1. MoRuN₂ (space group P3m1): GGA-PBEsol electronic DOS in a window of about ±0.2 eV centered on the Fermi energy 0.750 states/eV per atom, average Fermi velocity 2.083 10⁵ m/s
2. AlSc₄N₅ (space group C2/m): GGA-PBE E_form -1.7 eV/atom
3. orthorhombic silicon diselenide, biaxial ε_∥ = +0.75%, (001) plane: rev-vdW-DF2 atomic volume 28 Å3/atom [expt.: unstrained SiSe2 (Ibam): volume = 28.25 Å³/atom (diffraction)]
4. Mg2Cd3STe4 (space group Cm): PET-MAD-S 1.6 (machine-learned potential) atomic volume 32 Å3/atom
5. B2 CuSc (space group Pm3̄m): PET-OMat-S (machine-learned potential) atomic volume 17 Å3/atom [expt.: volume = 17.26 Å³/atom (diffraction)]
6. AlGa₂In₃N₆ (space group Cm): GGA-PBEsol orientationally averaged effective hole mass (harmonic average) 0.280 m₀
7. SnCu₂Au (space group Amm2): PET-OMat-S (machine-learned potential) E_form 0.0 eV/atom
8. wurtzite AlSb (space group P63mc), +2.25% biaxial strain in the (0001) plane: LDA lowest zone-center optical phonon frequency (negative if imaginary) 45.24 cm⁻¹